DFT results

rutile SnO2 (P42/mnm), +2.4% uniaxial strain along [100], other dimensions held by DSH => computed Eg 3.8 eV; vs experiment: unstrained SnO2 (P42/mnm): band gap = 3.6 eV (bulk)
SnSe2O6 (P21/c) by HSE => length of lattice vector a 4.852 Å, unit-cell edge length b 8.580 Å, c-axis lattice parameter 7.197 Å, density 4.469 g/cm3, mean nearest-neighbour (NN) spacing 1.732 Å, angle β between the conventional lattice vectors a and c 112.4 degrees; vs experiment: a = 4.784, b = 8.529, c = 6.943 Å (single crystal, single-crystal X-ray diffraction, on the paper's own axes), density = 4.68 g/cm³ (β, monoclinic, single crystal, calculated from X-ray cell)
Al3BSb4 (Amm2, #38) by GGA-PBEsol => volume 26 Å³/atom
SrCaAuSb (F-43m, #216), +1.5% [100] uniaxial strain, lateral dimensions fixed by GGA-PBEsol => lowest zone-center optical phonon frequency (negative if imaginary) 38.72 cm⁻¹